AgLa₃SiS₇ in P6₃, uniaxially strained by -0.75% along [0001] by hybrid DFT (HSE06) -> computed VBM–CBM gap 2.81 eV
BiBaHg in P-6m2 by DFT (LDA) -> electronic DOS in a window of about ±0.2 eV centered on the Fermi energy 0.879 states/eV per atom, mean carrier speed at the Fermi energy 3.631 10⁵ m/s
Ti₂Zr₃N₅ in I4/mmm by DFT-PBE -> average volume per atom 11.3 Å3/atom
YLuAl2O6 in P-3m1, -1.6% biaxial strain in the (0001) plane by DFT-PBE (remark: doubtful) -> CBM effective mass 0.39 m0
Li6In5Sn in P3m1 by SevenNet-0 (machine-learned potential) -> formation energy from the elements -0.28 eV atom⁻¹
MoW₃S₈ in P-6m2 by GFN1-xTB (tight binding) -> minimum optical phonon frequency ω_min at the Γ point (imaginary modes negative) 14.67 cm^-1
titanium nitride (TiN), uniaxially strained by +1% along [001] by MEAM (force field) -> minimum optical phonon frequency ω_min at the Γ point (imaginary modes negative) 422.9 cm^-1
Pb2SiGe3 in Cm by SCAN (remark: doubtful: it includes the strain energy of another functional's geometry) -> formation energy from the elements 0.17 eV atom⁻¹
GeSi₄ in C2/m by r2SCAN+SOC -> aggregate shear-wave velocity VS 4.726 km s⁻¹, Debye temperature derived from elastic moduli 567.0 K
ZrAl₂SrO₆ in P4/mmm by DFT-PBE -> stiffness matrix element C13 106.4 GPa, stiffness matrix element C33 345.9 GPa, stiffness matrix element C44 142.2 GPa
HfSi3C2Ge2 in P3m1 by GFN1-xTB (tight binding) -> average volume per atom 17.6 Å3/atom
hexagonal chromium disilicide, +2.4% uniaxial deformation along [0001], cell otherwise fixed by DFT (r2SCAN) -> hole effective mass (harmonic mean over directions) 1.222 m0, energy relative to the unstrained structure 8.833 meV per atom, uniaxial stress σ (positive in tension) 9.827 GPa; vs experiment: unstrained CrSi2 (C40, P6222): hole mass = 3.2 m_e (density-of-states)
PtIrSi₂ in P2₁/m, (010) biaxial strain, ε = +1% by DFT (LDA) -> average volume per atom 14.5 Å3/atom
WIrO4 in Cmmm, -1.6% uniaxial strain along [010] by DFT (LDA) -> average volume per atom 10.6 Å3/atom
TiMoSe2Te2 in P-6m2, +1.6% biaxial strain in the (0001) plane by PBE+D3(BJ) -> electronic DOS in a window of about ±0.2 eV centered on the Fermi energy 0.415 states/eV per atom, energy relative to the unstrained structure 3.766 meV per atom, ⟨σ∥⟩ (tension positive) 2.023 GPa
SnHfSe₄ in P4/mmm, under 4 GPa by SCAN -> electronic DOS in a window of about ±0.2 eV centered on the Fermi energy 0.503 states/eV per atom
SnSiO4 in Cmmm, +1.5% biaxial strain in the (010) plane by DFT-PBEsol -> minimum optical phonon frequency ω_min at the Γ point (imaginary modes negative) 157.9 cm^-1, mean electronic dielectric constant ε∞ 4.220
indium monosulfide (InS) in C2/m, (010) biaxial strain, ε = +1% by GW (G0W0@PBE) -> computed VBM–CBM gap 1.25 eV; vs experiment: unstrained InS (Pnnm): band gap = 1.9 eV (single crystal, 300 K, optical measurements)
TlYBr₄ in Cmmm, uniaxially strained by +1.5% along [001] by DFT-PBEsol -> mean electronic dielectric constant ε∞ 3.840
Al₃Cu in I4/mmm by DFT-PBE -> product of resistivity and electron mean free path in the ab plane 6.034 10⁻¹⁶ Ω m², c-axis resistivity scaling figure of merit (ρ0λ) 6.898 10⁻¹⁶ Ω m²
MoVN₂ in P4/mmm, under 9 GPa by DFT-PBE -> electronic DOS in a window of about ±0.2 eV centered on the Fermi energy 0.777 states/eV per atom, near-EF spin polarization 13.38 %
Ti₂NbSi₂Ge in P2/m, (001) biaxial strain, ε = +4.5% by DFT (r2SCAN) -> average volume per atom 16.4 Å3/atom
NaAlGe in P4/nmm by DFT-PBEsol -> formation energy from the elements -0.19 eV atom⁻¹
MoHfTe₄, 2D form, in-plane strain: +0.8%, biaxial by DFT (r2SCAN) (remark: doubtful: the cells may differ in a second way, such as a distortion that only some of them made, so their differences needn't come from the stated change) -> energy relative to the unstrained structure -0.282 meV per atom, average in-plane stress σ2D (+ tensile, − compressive) 0.380 N/m